SnCs$_2$GeBr$_6$ (space group P4/mmm) was studied in PBE+D3, where its enthalpy of formation equals -1.4 eV per atom.
A (10$\bar{1}$1) slab of Co$_6$NbGe$_6$ (space group P6/mmm) (d$_{slab}$ = 7.5 Å) was studied in DFT-PBE, where its mean density of states in a window of roughly ±0.2 eV centred on E$_F$ equals 0.768 states/eV per atom.
A free-standing 2D crystal of Bi$_2$Sb$_2$Se$_3$Te$_3$ (space group Pm) (2L) was studied in PBE+D3(BJ), where its mean nearest-neighbour distance equals 2.934 Å, its height difference Δz between the highest and lowest atoms equals 17.15 Å and its average layer-to-layer distance equals 9.774 Å.
Within r2SCAN+D3(BJ), a neutral Nb-on-Mo antisite (Nb$_{\mathrm{Mo}}$) in NbMoS$_4$ (space group P$\bar{6}$m2) (biaxially strained by -1.2% in the (0001) plane, supercell of 24 atoms, pure-element chemical potentials) is found to have a defect formation energy of -0.5 eV.
Within DFT-PBE, AlMnCrSb (space group P2$_1$) is found to have a cell volume per atom of 15 A^3/atom.
Within DFT-PBEsol, In substituting for Cd (In$_{\mathrm{Cd}}$) (site 3 of 3) in ZnHgCd$_3$Te$_5$ (space group Cm) (1 of 9 replaced) is found to have a lattice constant a of 15.07 Å, a unit-cell edge length b of 4.544 Å, a lattice parameter c of 11.14 Å, a mean distance between the dopant and its 4 nearest neighbours of 2.854 Å and a volume change per atom of 1.234 %.
Within DFT (LDA), a (100) slab of Li$_3$PS$_4$ (space group I$\bar{4}$2m) (d$_{slab}$ = 14.0 Å) is found to have an IP of 5.7 eV.
Within DFT-PBE, a free-standing 2D crystal of WSSe (space group P$\bar{3}$m1) (1-layer) is found to have a calculated E$_g$^dir of 1.857 eV. In the lab, WSSe (alloy, P63/mmc) shows an optical gap of 1.77 eV (1 layer, micro-photoluminescence peak).
Within SCAN, Sb substituting for Se (Sb$_{\mathrm{Se}}$) (site 2 of 3) in a sheet of W$_3$Se$_5$S (1 of 20 replaced) (remark: doubtful: it includes the strain energy of another functional's geometry) is found to have a substitution energy E$_{sub}$ of 2.3 eV.
A (10$\bar{1}$0) slab of TaBaS$_3$ (space group P6$_3$/mmc) (d$_{slab}$ = 17.6 Å) was studied in DFT-PBE (remark: doubtful: it includes the strain energy of another functional's geometry), where its surface formation energy equals 0.2 J/m2.
CsCl-type AgLi was studied in PET-MAD-S 1.6 (machine-learned potential), where its cell volume per atom equals 16 A^3/atom. As measured, AgLi (Pm-3m) has a volume of 15.90 Å³/atom (diffraction).
Within DFT-PBE, a neutral Al-on-Mo antisite (Al$_{\mathrm{Mo}}$) in AlMoTiC (space group P$\bar{6}$m2) (32-atom supercell, referenced to the pure elements) (remark: doubtful: it includes the strain energy of another functional's geometry) is found to have a defect formation energy of 1.1 eV.
3R-Nb$_2$CS$_2$ was studied in PBE+D3(BJ), where its enthalpy of formation equals -1.0 eV per atom.
BaSrTa2O6 (space group P4/mmm) was studied in PW91+SOC, where its mean density of states in a window of roughly ±0.4 eV centred on E$_F$ equals 0.241 states/eV per atom.
A (110) slab of VGdO$_4$ (space group I4$_1$/amd) (d$_{slab}$ = 7.7 Å) was studied in DFT-PBE, where its net magnetic moment μ equals 1.2 μ_B/atom.
A (10$\bar{1}$0)-oriented slab of MgTe (approximately 12 Å thick, with S on the outermost Te sites) was studied in HSE06@PBE, where its calculated VBM–CBM gap equals 3.1 eV.
The (110) surface of alpha-SnS (space group Pnma) (5.7 Å film) was studied in rev-vdW-DF2, where its calculated VBM–CBM gap equals 1.0 eV. Experiment gives bulk SnS (Pnma) a band gap of 1.1 eV.
Within DFT-PBEsol, Zr substituting for Ti (Zr$_{\mathrm{Ti}}$) (next to 2 Au, 4 Cu and 8 Ti) in CuAuTi$_2$ (space group P4mm) (Zr doping level: 6.25%) is found to have a mean density of states in a window of roughly ±0.4 eV centred on E$_F$ of 0.594 states/eV per atom.
Within DFT-PBEsol, a (111)-oriented slab of Au$_3$Pd (approximately 9 Å thick, with Fe on the outermost Au sites) is found to have a mean nearest-neighbour distance of 2.561 Å, a height difference Δz between the highest and lowest atoms of 6.857 Å and a separation between a replacement atom and the closest atom in the rest of the thin film of 2.605 Å.
Within HSE03, a (110) slab of zinc-blende GaSb (space group F$\bar{4}$3m) (d$_{slab}$ = 17.6 Å) is found to have an IP of 4.7 eV. As measured, it has an ionisation energy of 4.91 eV ((110) face).
A (11$\bar{2}$0) slab of FeSb (space group P6$_3$/mmc) (d$_{slab}$ = 4.0 Å) was studied in DFT-PBE, where its work function Φ equals 4.3 eV.
A neutral Sb vacancy (V$_{\mathrm{Sb}}$) in ordered Li$_3$Sb$_{0.5}$As$_{0.5}$ (space group R$\bar{3}$m) (32-atom supercell, referenced to the pure elements) was studied in MACE-MPA-0 (machine-learned potential), where its defect formation energy equals 3.4 eV.
WSiC$_2$ (space group R3m) was studied in PET-OMAD-S (machine-learned potential), where its frequency of the lowest Γ-point optical mode (negative values denote imaginary frequencies) equals 130.4 1/cm.
A (110) film of BP (about 11 Å thick, with N for the outermost P) was studied in DFT (LDA), where its calculated E$_g$^dir equals 0.814 eV.